DFT results

## orthorhombic IrCo5 [Amm2], at p = 1.5 GPa
DFT (PBEsol) results
net magnetization: 1.35 Bohr magnetons per atom

## cubic Ba2TiTaO6 [Fm-3m]
DFT (PBE) results
E_form: -3.07 eV per atom

## hexagonal Mn3IrAl3Sn [P-6m2], biaxially strained by -1.6% in the (0001) plane
DFT (LDA) results
largest local magnetic moment (spin contribution): 1.717 Bohr magnetons

## Ruddlesden–Popper Sr3Ti2O7, biaxially strained by -1% in the (001) plane
rigid-ion Morse (force field) results
atomic volume: 13.0 Å³ per atom
experiment: unstrained Sr3Ti2O7 (I4/mmm): volume = 12.92 Å³/atom (diffraction)